DFT results

[DFT-PBEsol] LiAlO2 (P41212), +1.6% biaxial strain in the (001) plane, other dimensions held: static dielectric constant = 6.4
[DFT-PBEsol] InNaO (P4/mmm): volume = 16.6 Å³/atom
[MS2] Na2PF (P-6m2), at 5 GPa: density of states within about 0.2 eV of the Fermi level = 0.136 states/eV per atom
[DFT (LDA)] barium zinc oxysulfide (BaZnOS) (Cmcm), -3% uniaxial strain along [100]: volume = 18.3 Å³/atom; vs lab value: unstrained BaZnOS (Cmcm): volume = 19.47 Å³/atom (240 K, diffraction)
[SevenNet-l3i5 (machine-learned potential)] lithium gallium diselenide (LiGaSe2) (Ima2): volume = 24.0 Å³/atom; vs lab value: LiGaSe2 (Pna21): volume = 22.98 Å³/atom (diffraction)
[DFT-PBEsol] BaAlGaO3H2 (P-62c): volume = 12.7 Å³/atom
[DFT (r2SCAN)] Ta2GeC (Immm): density = 12.26 g/cm³, mean distance to the nearest neighbour = 2.255 Å, lattice constant a = 2.988 Å, lattice constant b = 5.335 Å, lattice constant c = 7.588 Å, mean distance from the C site to its 4 nearest neighbours = 2.079 Å
[GFN1-xTB (tight binding)] SnSi4C5 (R3m), +1.6% uniaxial strain along [0001], other dimensions held: calculated smallest direct gap = 2.511 eV